Calculated properties

Q: What does PBEsol+SOC give for ZrFe4Au in F-43m (-1.5% biaxial strain in the (001) plane)?
A: The magnetic moment per atom is 1.32 Bohr magnetons per atom.

Task: estimate the HSEsol result for MnPd$_8$ in I4/mmm, #139.
Answer: magnetic moment per atom 0.82 Bohr magnetons per atom

Task: estimate the r2SCAN+rVV10 result for MnFe$_2$Co$_3$ in P4/mmm, #123 ((110)-plane biaxial strain: -2.4%).
Answer: magnetic moment per atom 2.33 Bohr magnetons per atom

Q: What does DFT-r2SCAN give for Ta2WCo in Fm-3m?
A: The magnetic moment per atom is 0.27 Bohr magnetons per atom.

Task: estimate the rVV10+SOC result for MoVS$_2$Se$_2$ in P$\bar{6}$m2, #187.
Answer: magnetic moment per atom 0.14 Bohr magnetons per atom

Task: estimate the DFT-PBEsol result for Mn$_3$Mo in Immm, #71 ((001)-plane biaxial strain: -2.4%).
Answer: magnetic moment per atom 0.75 Bohr magnetons per atom

Task: estimate the DFT-HSE06 result for Mn$_2$NiPt$_9$ in P$\bar{3}$m1, #164.
Answer: magnetic moment per atom 1.03 Bohr magnetons per atom

Task: estimate the DFT-PBEsol result for Fe$_5$Ru in C2/m, #12.
Answer: magnetic moment per atom 2.00 Bohr magnetons per atom

Q: What does WC give for RbVI$_6$ in C2/m, #12?
A: The magnetic moment per atom is 0.11 Bohr magnetons per atom.

Q: What does r2SCAN+rVV10 give for MgTaNi2 in Fm-3m (on the lattice of MgTaRu2)?
A: The magnetic moment per atom is 0.00 Bohr magnetons per atom.

Q: What does PBEsol+SOC give for BaCrNiAs$_2$ in I$\bar{4}$m2, #119 (at 16 GPa)?
A: The magnetic moment per atom is 0.36 Bohr magnetons per atom.

Task: estimate the r2SCAN-L result for FeCd$_2$Ag in P4/mmm, #123 ((001)-plane biaxial strain: +2%).
Answer: magnetic moment per atom 0.65 Bohr magnetons per atom

Q: What does MGGAC give for GdGa$_3$O$_6$ in R3, #146 (-2.4% uniaxial deformation along [0001])?
A: The magnetic moment per atom is 0.70 Bohr magnetons per atom.

Task: estimate the SCAN+rVV10 result for ilmenite NiTiO3 in R-3 (+4.5% uniaxial strain along [1-100]) (remark: not the ground state).
Answer: magnetic moment per atom 0.40 Bohr magnetons per atom
Measurements on unstrained NiTiO3 (R-3) find a saturation moment per atom of 0.446 μB (in a saturating field, 1.5 K, pulsed-field magnetisation).

Q: What does PBEsol+SOC give for Ir$_3$Co in Pm$\bar{3}$m, #221 (fixed Ir$_3$Rh cell)?
A: The magnetic moment per atom is 0.00 Bohr magnetons per atom.

Task: estimate the DFT-PBEsol result for Bi$_2$CrInO$_6$ in R3, #146.
Answer: magnetic moment per atom 0.30 Bohr magnetons per atom

Q: What does r2SCAN+rVV10 give for Ba2FeO2F2 in I4/mmm (on the lattice of Sr2FeO2F2)?
A: The magnetic moment per atom is 0.53 Bohr magnetons per atom.

Task: estimate the r2SCAN+D3(BJ)+SOC result for CdI2-type VTe$_2$ ([1$\bar{1}$00], [11$\bar{2}$0] shear strain component = +6.75%).
Answer: magnetic moment per atom 0.44 Bohr magnetons per atom

Task: estimate the optB88-vdW result for TiTa$_2$Mn$_3$ in P4/mmm, #123.
Answer: magnetic moment per atom 0.00 Bohr magnetons per atom

Task: estimate the DFT-HSE06 result for K$_2$MoOF$_5$ in I4mm, #107.
Answer: magnetic moment per atom 0.11 Bohr magnetons per atom

Task: estimate the DFT-PBEsol result for CoNi$_7$ in Fm$\bar{3}$m, #225 (fixed CoIr$_7$ cell).
Answer: magnetic moment per atom 0.88 Bohr magnetons per atom

Task: estimate the DFT-r2SCAN result for NaMoCl$_6$ in R$\bar{3}$, #148.
Answer: magnetic moment per atom 0.12 Bohr magnetons per atom

Task: estimate the DFT-r2SCAN result for Mn$_2$RuSi in F$\bar{4}$3m, #216 (remark: doubtful: the run may have ended in a false, metastable or unconverged electronic or spin state).
Answer: magnetic moment per atom 1.91 Bohr magnetons per atom

Task: estimate the DSH result for FeCuC$_5$N$_6$O in I4mm, #107 ((001)-plane biaxial strain: +1.2%).
Answer: magnetic moment per atom 0.07 Bohr magnetons per atom

Q: What does DFT (LDA) give for MnZn$_3$Te$_4$ in P$\bar{4}$2m, #111 ((110)-plane biaxial strain: -1.6%)?
A: The magnetic moment per atom is 0.00 Bohr magnetons per atom.

Q: What does HISS give for Au$_2$CrO$_2$ in P$\bar{3}$m1, #164 (remark: doubtful: the k-mesh, or the interpolation on it, may be too coarse)?
A: The magnetic moment per atom is 0.60 Bohr magnetons per atom.

Task: estimate the WC result for double perovskite Ba2MnWO6 in Fm-3m (remark: not the ground state).
Answer: magnetic moment per atom 0.50 Bohr magnetons per atom

Q: What does HISS give for VCo$_3$Al$_2$ in P4/mmm, #123 (+2.4% uniaxial deformation along [001])?
A: The magnetic moment per atom is 0.61 Bohr magnetons per atom.

Task: estimate the r2SCAN+SOC result for NbCrC$_2$ in P4/mmm, #123.
Answer: magnetic moment per atom 0.63 Bohr magnetons per atom

Q: What does DFT (LDA) give for NaMnSe$_2$ in I$\bar{4}$m2, #119?
A: The magnetic moment per atom is 0.90 Bohr magnetons per atom.

Task: estimate the DFT-PBEsol result for Ti$_2$Co in I4/mmm, #139 (at 2 GPa).
Answer: magnetic moment per atom 0.06 Bohr magnetons per atom

Q: What does PBEsol+U give for Ba$_2$RuInO$_6$ in Fm$\bar{3}$m, #225 (remark: not the ground state)?
A: The magnetic moment per atom is 0.30 Bohr magnetons per atom.